{"formula": "InGaS3", "sg": "R3c, No. 161", "xc": "optB88-vdW", "remark": "doubtful: the gap is so narrow that the bands may be inverted", "electron band mass [m0]": 0.07}
{"formula": "TiTaAlC", "sg": "P-3m1, No. 164", "case": "In on the Al site, site fraction 1/8", "xc": "optB88-vdW", "remark": "doubtful: it includes the strain energy of another functional's geometry", "substitution energy E_sub [eV]": 0.58}
{"formula": "Ru2N", "sg": "R-3m, No. 166", "case": "(11-20) face, film thickness 6.8 Å", "xc": "WC", "vacuum work function [eV]": 4.42}
{"formula": "TiAu", "case": "(110) film, about 7 Å thick", "xc": "DFT-LDA", "remark": "doubtful", "vacuum work function [eV]": 3.89}
{"formula": "KMgBi", "sg": "P4/nmm, No. 129", "case": "(100) face, film thickness 7.3 Å", "xc": "BLYP", "theoretical VBM–CBM gap [eV]": 0.35, "measured": "bulk KMgBi (P4/nmm): band gap 0.02 eV (single crystal, 5.2 K, scanning tunnelling spectroscopy)"}
{"formula": "wurtzite aluminum monophosphide", "sg": "P63mc, No. 186", "case": "Sn on the Al site, site fraction 1/18", "xc": "MACE-MPA-0 (machine-learned potential)", "substitution energy E_sub [eV]": 1.35}
{"formula": "1T-hafnium(IV) sulfide", "case": "ultrathin sheet, 5 layers thick", "xc": "PBE+D3(BJ)", "theoretical direct gap E_g,dir [eV]": 1.836}
{"formula": "Sn3Ge4Si3", "sg": "Cm, No. 8", "xc": "DFT-LDA", "theoretical ε(lowest unoccupied) − ε(highest occupied) [eV]": 0.039}